Calculated properties

Calculations on Pd2Ge (P63/mmc) (at 6 GPa) with DFT-PBE yield a lattice constant a of 4.286 Å, a lattice constant c of 5.577 Å, a density of 10.68 g/cm³ and a mean distance to the nearest neighbour of 2.579 Å. Measurements on Pd2Ge (Fe2P type, P-62m) at ambient pressure find a density of 10.69 g/cm³ (X-ray density).

With DFT-PBEsol, we obtain for MnMoN2 (P-6m2, hexagonal) (+1% (11-20) biaxial strain) a lattice constant a of 2.834 Å, a lattice constant c of 10.61 Å, a density of 8.117 g/cm³, a mean distance to the nearest neighbour of 2.079 Å, a shortest distance from N to its first shell of neighbours of 2.052 Å and a longest distance from N to its first shell of neighbours of 2.147 Å.

Calculations on Pb8S3Se5 (Pm) with DFT-r2SCAN yield a lattice constant a of 4.329 Å, a lattice constant b of 8.619 Å, a lattice constant c of 12.23 Å, a density of 7.818 g/cm³, a mean distance to the nearest neighbour of 2.984 Å and a β of the conventional cell of 90.03 °.

With DFT-PBEsol, we obtain for Ge2HfN4 (Pm) (+1.5% biaxial strain in the (010) plane) a lattice constant a of 8.228 Å, a lattice constant b of 3.173 Å, a lattice constant c of 8.430 Å, a density of 6.379 g/cm³, a mean distance to the nearest neighbour of 1.890 Å and a shortest distance from N to its first shell of neighbours of 1.851 Å.

Calculations on Sb (Pm-3m) (at 2 GPa) with DFT-r2SCAN yield a lattice constant a of 3.054 Å, a density of 7.096 g/cm³, a mean distance to the nearest neighbour of 3.054 Å, a shortest distance from Sb to its first shell of neighbours of 3.054 Å, a longest distance from Sb to its first shell of neighbours of 3.054 Å and a change in volume of -3.154 %. Experiment gives Sb (Pm-3m) at ambient pressure a = 3.16 Å (diffraction). Experiment gives Sb (R-3m) at ambient pressure a density of 6.69 g/cm³ (300 K).

With DFT-PBEsol, we obtain for Hf3Si3N8 (R3, rhombohedral) a lattice constant a of 9.153 Å, a lattice constant c of 6.689 Å, a density of 7.512 g/cm³ and a mean distance to the nearest neighbour of 1.811 Å.

With PBE+D3(BJ), we obtain for TaWMo2Se8 (Pmm2) (+1% biaxial strain in the (010) plane) a lattice constant a of 3.351 Å, a lattice constant b of 12.58 Å, a lattice constant c of 5.811 Å, a density of 8.056 g/cm³, a mean distance to the nearest neighbour of 2.547 Å and a shortest distance from W to its first shell of neighbours of 2.542 Å.

With DFT-PBE, we obtain for kieserite-type MgH2SeO5 (-1.5% axial strain in the [010] direction) a lattice constant a of 7.036 Å, a lattice constant b of 8.177 Å, a lattice constant c of 7.780 Å, a density of 3.056 g/cm³, a mean distance to the nearest neighbour of 1.487 Å and a shortest distance from Se to its first shell of neighbours of 1.657 Å.